Formula  Space group  Case  Method  Result  expt.
tetragonal ZrSnTe  P4/nmm  -  PBEsol+SOC  phonon energy at 50% accumulation of the 77 K electrical resistivity 14 meV  -
tetragonal Mn$_{11}$Pd$_{21}$  P4/mmm  at a temperature of 300 K  r2SCAN  upper cut-off frequency enclosing 50% of the integrated spectral thermal conductivity κ(ω) 56 cm^-1; upper cut-off frequency enclosing 90% of the integrated spectral thermal conductivity κ(ω) 135 cm^-1  -
AuBrF6  P21  -  r2SCAN+rVV10  cell volume per atom 15.2 Å³/atom  volume = 16.37 Å³/atom (diffraction)
monoclinic Li$_3$Y(BO$_3$)$_2$  P2$_1$/c  at a temperature of 300 K  r2SCAN  median mean free path of heat-carrying phonons 25 nm; median velocity of the phonons responsible for heat conduction 3.4 km s⁻¹; κ-weighted median phonon relaxation time 6.4 ps  -